Calculated properties

PdSe in P63/mmc, no. 194; rVV10; formation energy -0.24 eV atom⁻¹
Cs2AgRhCl6 in Fm-3m, no. 225; OFR2; volume per atom 25.2 Å³/atom
Cu2HgGeS4 in Fmm2, no. 42; MACE-MPA-0 (machine-learned potential); volume per atom 20.5 Å³/atom; vs expt.: Cu2HgGeS4 (I-42m): volume = 19.84 Å³/atom (diffraction)
Cu4CdSi2S7 in C2, no. 5; mBJ; calculated lowest direct band-gap energy E_dir 1.816 eV
TiTa5Al2 in P-4m2; HSE06; volume per atom 17.2 Å³/atom
Y2Mn2Ga2B in C2/m, no. 12, -1% biaxial strain in the (100) plane; HSE06; volume per atom 16.4 Å³/atom
Ti4Pd3Pt in Fmm2, no. 42; EAM (force field); volume per atom 16.5 Å³/atom
ZnMoCl6 in R-3, no. 148; HSE06; net spin moment 0.25 μB per atom
Ta7CrAu4 in I4mm, no. 107; PET-OMat-S (machine-learned potential); G_VRH 52.99 GPa; Young's modulus (Voigt–Reuss–Hill average) 145.5 GPa; second-order elastic constant C11 299.5 GPa; second-order elastic constant C12 118.7 GPa; second-order elastic constant C13 158.1 GPa; second-order elastic constant C33 244.3 GPa
CoRuCu16 in C2/m, no. 12; PBEsol; volume per atom 11.4 Å³/atom
La2CdPtO6 in R-3, -1.2% uniaxial strain along [1-100]; HSE06; calculated band gap Eg 3.45 eV
PbSi7C3Ge5 in R3m, no. 160, at 8 GPa; r²SCAN; volume per atom 16.8 Å³/atom
delafossite PdCoO2 in R-3m, no. 166; OFR2; calculated band gap Eg 0.00 eV; vs expt.: band gap = 0 eV (a metal, no gap)
MgAl2Te4 in Ama2, no. 40, on the lattice of MgGa2Te4; PBEsol; bulk modulus B 30 GPa
murdochite-type Mg6MnO8, -0.5% uniaxial strain along [001]; PET-OMat-S (machine-learned potential); volume per atom 10.1 Å³/atom
TaW2Ti4V2 in C2/m, no. 12; r²SCAN; ⟨d⟩ from the V site to its 14 NNs 2.912 Å